Computed values

Crystal, Symmetry, System, experimental value, Theory, Remark, Result
Ti4CoCu8Al3, P4/mmm, -0.8% (001) biaxial strain, -, DFT-r2SCAN, doubtful, magnetic moment per atom 0.3 μB per atom
ScICl, P1, -1.5% (001) biaxial strain, -, r2SCAN+D3(BJ), "doubtful: the average over energy may be far from the value at the Fermi level itself, and can even change the other way", DOS within ~0.4 eV of EF 0.574 states/eV per atom
NaAgSe, Cmme, -, -, N12, -, G_VRH 5.45 GPa; Young's modulus E in the Hill approximation 15.21 GPa; Poisson's ratio (Voigt–Reuss–Hill average) 0.395; isotropic aggregate VP 2.712 km s⁻¹; aggregate shear-wave velocity VS 1.129 km s⁻¹
CaPb3, Pm-3m, -1% biaxial strain in the (001) plane, unstrained CaPb3 (Pm-3m): volume = 29.25 Å³/atom (diffraction), DFT (LDA), -, average volume per atom 27 Å³ per atom
Ni3Cu2Ga, Cmmm, +1% axial strain in the [001] direction, -, DFT-PBEsol, -, DOS within ~0.2 eV of EF 0.574 states/eV per atom; strain energy Es 0.285 meV per atom; applied uniaxial stress (σ > 0 for tension) 0.687 GPa
Zn3Hg2S4Te, Imm2, +1.6% biaxial strain in the (001) plane, -, DFT-r2SCAN, -, lattice parameter a 4.094 Å; b-axis length 4.133 Å; lattice constant c 28.24 Å; ρ_calc 5.929 g cm⁻³; mean nearest-neighbour distance 2.440 Å; minimum first-shell distance around Te 2.602 Å
Mg3Hg2STe4, R3m, +1% axial strain in the [1-100] direction, -, DFT-HSE06, -, average volume per atom 32 Å³ per atom
C20H8Se2, P21/c, -, -, r2SCAN+D3(BJ)-ATM, -, hole eff. mass (directional harmonic avg.) 3.684 m_e
RuTi2O6, P312, +1.5% (0001) biaxial strain, -, PET-OMat-S (machine-learned potential), -, average volume per atom 11 Å³ per atom
NbAu, P4/mmm, -, -, DFT-PBEsol, -, E_f -0.2 eV/atom
MnTiVS4, Cm, -, -, PET-OMat-S (machine-learned potential), -, lowest ω_opt(Γ) (< 0 if imaginary) 101.2 cm-1
AuBGeS4, I-4, constrained to the AgBGeS4 lattice, -, DFT-PBEsol, -, Debye temperature derived from elastic moduli 245.6 K
C10Br22, P-1, -1.6% biaxial strain in the (100) plane, -, HSEsol, -, computed band-gap energy 0.0 eV
Ti3Ru2Ga3, P-62m, -, -, optPBE-vdW, -, DOS within ~0.2 eV of EF 0.731 states/eV per atom
ordered Sc0.25Al0.75N, P-43m, -, -, RS-DDH, -, computed smallest direct gap 5.152 eV
Co2NiGe, P4/mmm, -, -, MACE-MPA-0 (machine-learned potential), doubtful: it relaxed to a cell whose proportions differ from the given one's by over 8%; without LO-TO splitting, highest-frequency Γ mode without LO–TO splitting 243 cm-1
Ag2SiO3, P212121, -0.8% axial strain in the [010] direction, -, DFT-HSE06, -, computed band-gap energy 2.0 eV
Pb3Hg2S4Se, I-4m2, -, -, DFT-PBEsol, -, average volume per atom 32 Å³ per atom
ZnSc2SnO6, R3, -, -, DFT-PBEsol, -, lowest ω_opt(Γ) (< 0 if imaginary) 114.6 cm-1; mean electronic dielectric constant ε∞ 4.731; directionally averaged long-wavelength refractive index 2.175; refractive index difference ne − no -0.058
CrGaB2O6, R-3, -, -, DFT-PBEsol, doubtful, hole eff. mass (directional harmonic avg.) 3.911 m_e
Ti5Co, Cmmm, -, -, DFT-PBEsol, doubtful, DOS within ~0.2 eV of EF 1.361 states/eV per atom
MnFe4Pt3Pd4, Pmmm, +4.5% shear strain between [100] and [010], -, DFT-PBEsol, not the ground state, DOS within ~0.4 eV of EF 0.923 states/eV per atom; spin polarization near the Fermi level -39.57 %; largest single-site spin moment (m_max) 3.578 μ_B; strain energy Es 11.38 meV per atom; σ_shear 5.772 GPa
CoPt4Ni2Cu, P4mm, -, -, DFT-PBEsol, -, aggregate shear-wave velocity VS 2.516 km s⁻¹; Debye temperature derived from elastic moduli 356.8 K
Sr2Ti2Sb2OF2, I4/mmm, +0.75% (001) biaxial strain, -, PET-OMat-S (machine-learned potential), -, average volume per atom 20 Å³ per atom
NaLiTlPO4, I-4, -, -, MACE-MPA-0 (machine-learned potential), -, average volume per atom 14 Å³ per atom
GeI3, R-3, +1.5% (10-10) biaxial strain, -, PET-OMAD-S+D3(BJ) (machine-learned potential), -, strain energy Es 1.330 meV per atom; avg. in-plane stress (+ = tension) 0.359 GPa
TaMo15, Pm-3m, +1.5% (001) biaxial strain, -, SevenNet-0 (machine-learned potential), -, strain energy Es 4.914 meV per atom; avg. in-plane stress (+ = tension) 3.296 GPa
CaCdO2, P4/nmm, -, -, SOGGA, -, E_f -2.0 eV/atom
ScAlO3, P21/m, -, "ScAlO3 (perovskite, Pnma): shear modulus = 140 GPa (isotropic aggregate), longitudinal speed of sound = 10.08 km/s (isotropic aggregate value), transverse speed of sound = 5.72 km/s (isotropic aggregate value)", DFT-HSE06, -, computed smallest direct gap 7.004 eV; G_VRH 80.17 GPa; Young's modulus E in the Hill approximation 206.3 GPa; Poisson's ratio (Voigt–Reuss–Hill average) 0.286; isotropic aggregate VP 8.913 km s⁻¹; aggregate shear-wave velocity VS 4.877 km s⁻¹
Rb3Cl2Br, P-3m1, -, -, WC, -, CBM effective mass 0.40 m_e
Ti2FePtCo2Al2, P-4m2, -, -, WC, -, magnetic moment per atom 0.1 μB per atom
YHfGe, I4/mmm, -, -, MS2, doubtful: it includes the strain energy of another functional's geometry, E_f -0.7 eV/atom